Calculated properties

At the r2SCAN+SOC level, a neutral Te interstitial in orthorhombic Cd$_3$ZnSe$_2$Te$_2$ (space group No. 25) (periodic cell with 32 atoms) shows a calculated max. energy gap near E$_F$ of 0.806 eV and a calculated energy separation between the highest filled and lowest empty states of 0.806 eV. At the DFT (r2SCAN) level, As substituting for In in InGaZnO4 (space group R3m) (1 in 4) shows a calculated max. energy gap near E$_F$ of 1.520 eV and a calculated energy separation between the highest filled and lowest empty states of 1.520 eV. In experiments on undoped InGaZnO4 (R-3m), the band gap is 3.27 eV (powder, optical gap). According to DD-PBE0, a neutral F vacancy in CaH2F4 (space group Fddd) (28-atom cell) has a calculated max. energy gap near E$_F$ of 7.778 eV, a calculated energy separation between the highest filled and lowest empty states of 7.778 eV, a cell spin magnetic moment of 1 μ_B and a maximum site-projected spin moment of 0.351 μ_B. According to hybrid DFT (HSE06), Se substituting for S (site 2 of 2) in AgGaS2 (space group Pna21) (1 in 16) has a calculated max. energy gap near E$_F$ of 2.306 eV and a calculated energy separation between the highest filled and lowest empty states of 2.306 eV. Measurements on AgGaS2 (Pna21) find a band gap of 2.7 eV (nanostructure, 295 K, optical absorption). According to HLE17, Ga substituting for Mg in MgZrO3 (space group R-3) (1 in 8) has a calculated max. energy gap near E$_F$ of 4.562 eV and a calculated energy separation between the highest filled and lowest empty states of 0.000 eV. According to DD-PBE0, a neutral Hf-on-Ti antisite (site 2 of 2) in HfTi2GeO8 (space group Pm) (24-atom cell) has a calculated max. energy gap near E$_F$ of 5.902 eV and a calculated energy separation between the highest filled and lowest empty states of 5.902 eV. At the r2SCANh level, a substitutional P impurity at the Sb site in orthorhombic In$_3$AlAs$_3$Sb (space group No. 25) (on 1 of 4 sublattice sites) shows a calculated max. energy gap near E$_F$ of 0.917 eV and a calculated energy separation between the highest filled and lowest empty states of 0.917 eV. According to hybrid DFT (HSE06), a substitutional Zn impurity at the Cd site (site 1 of 7) in rhombohedral Cd$_7$S$_6$Se (space group No. 160) (on 1 of 21 sublattice sites) has a calculated max. energy gap near E$_F$ of 1.739 eV and a calculated energy separation between the highest filled and lowest empty states of 1.739 eV. At the HISS level, triclinic K$_2$PbSSe (space group No. 2) shows a calculated max. energy gap near E$_F$ of 1.892 eV and a calculated energy separation between the highest filled and lowest empty states of 1.892 eV. At the hybrid DFT (HSE06) level, Pb6SnSe2Te5 (space group I4mm) shows a calculated max. energy gap near E$_F$ of 0.856 eV and a calculated energy separation between the highest filled and lowest empty states of 0.856 eV. According to hybrid DFT (HSE06), a substitutional Al impurity at the Si site in orthorhombic Ba$_2$SiSe$_4$ (space group No. 40) (on 1 of 4 sublattice sites) has a calculated max. energy gap near E$_F$ of 3.480 eV and a calculated energy separation between the highest filled and lowest empty states of 0.000 eV. According to DFT (r2SCAN), a substitutional O impurity at the N site (site 1 of 7) in rhombohedral Ga$_4$Al$_3$N$_7$ (space group No. 160) (x_O = 14.3%) has a calculated max. energy gap near E$_F$ of 1.163 eV and a calculated energy separation between the highest filled and lowest empty states of 0.000 eV. According to DD-r2SCANH, a neutral S vacancy defect (next to 1 Mg and 3 Zn) in tetragonal MgCdZn$_6$S$_8$ (space group No. 111) (periodic cell with 32 atoms) has a calculated max. energy gap near E$_F$ of 3.320 eV and a calculated energy separation between the highest filled and lowest empty states of 3.320 eV. At the HSE03 level, orthorhombic FeAs$_2$O (space group No. 26) shows a calculated max. energy gap near E$_F$ of 1.331 eV, a calculated energy separation between the highest filled and lowest empty states of 1.331 eV and a maximum site-projected spin moment of 3.317 μ_B. At the DFT (r2SCAN) level, monoclinic MgCd$_5$Te$_6$ (space group No. 3) shows a calculated max. energy gap near E$_F$ of 1.438 eV and a calculated energy separation between the highest filled and lowest empty states of 1.438 eV. At the DFT (PBEsol) level, cubic LiF (space group No. 225) shows a calculated max. energy gap near E$_F$ of 9.037 eV and a calculated energy separation between the highest filled and lowest empty states of 9.037 eV. Measurements on it find an optical gap of 12.6 eV (lowest exciton).